Simulation summary

HSE06 predicts that NiFe₃ (space group R3̄m) has a calculated band-gap energy of 0.0 eV. HSE06 predicts that Pd2Ag2Al (space group I4/mmm) has a calculated band-gap energy of 0.0 eV. HSE06 predicts that ZnSiO₃ (space group R3c) has a calculated band-gap energy of 5.8 eV. r²SCAN+SOC gives the (110) surface plane of Ir₅VNb₄ (space group P4/mmm) (8.0 Å film) a calculated band-gap energy of 0.0 eV. optB88-vdW gives an ultrathin sheet of BiInS (space group C2/m) (2 layers) a calculated band-gap energy of 1.0 eV. HSE06 predicts that a slab cut parallel to the (001) plane of Ag₂Au₅Pd₂ (about 8 Å thick (on the ordered crystal's own axes)) has a calculated band-gap energy of 0.0 eV. HSE06 predicts that Rb2In3 (space group I4/mmm) has a calculated band-gap energy of 0.4 eV. PBEsol+DMFT predicts that the (0001) surface plane of Ni₂Se₃ (space group R3̄c) (5.2 Å film) has a calculated band-gap energy of 0.0 eV. r2SCAN gives Cu₃Ag₂F₈ (space group C2/m) a calculated band-gap energy of 0.8 eV. r²SCAN+rVV10 predicts that the (11-20) surface of LaNiSb (space group P63/mmc) (6.5 Å film) has a calculated band-gap energy of 0.2 eV. HSEsol predicts that Ca₄K₂RbCsSb₄ (space group I4mm) has a calculated band-gap energy of 2.0 eV. HSE06 predicts that the (001) surface of LaCoGe2 (space group Cmcm) (8.4 Å film) has a calculated band-gap energy of 0.0 eV. HISS gives the (010) surface of Co5NiGa6 (space group Cmmm) (18.1 Å film) a calculated band-gap energy of 0.0 eV. HSE06 gives the (001) surface plane of scheelite-type LuPO₄ (13.7 Å film) a calculated band-gap energy of 6.7 eV. In the lab, bulk LuPO4 (I41/amd) shows an optical gap of 8.6 eV (host exciton creation energy). HISS gives the (112̄0) surface plane of InB₂P₂As (space group P3m1) (3.5 Å film) a calculated band-gap energy of 2.2 eV. HSE06 predicts that the (112̄0) surface plane of ReLiO₃ (space group R3c) (5.1 Å film) has a calculated band-gap energy of 0.0 eV. sX-LDA predicts that Al₃GaAsSb₃ (space group P3m1) has a calculated band-gap energy of 0.0 eV. HSE06 gives the (100) surface of In6PSb5 (space group C2) (13.6 Å film) a calculated band-gap energy of 1.0 eV. r²SCAN+SOC predicts that the (112̄0) surface plane of AlZnSrBa (space group R3m) (4.5 Å film) has a calculated band-gap energy of 0.0 eV. HSEsol predicts that Al₂Cu₂NiPtTa₂ (space group P4̄m2) has a calculated band-gap energy of 0.0 eV. PBEsol predicts that Ta2Ir2AlSb (space group I-42d) has a calculated band-gap energy of 0.5 eV. HSE06 predicts that Co2MgSi (space group Immm) has a calculated band-gap energy of 0.0 eV. r2SCAN predicts that the (001) surface plane of AlAg (space group Fd3̄m) (8.0 Å film) has a calculated band-gap energy of 0.0 eV. HSE12 gives Na₂KP (space group Pmmn) a calculated band-gap energy of 1.1 eV.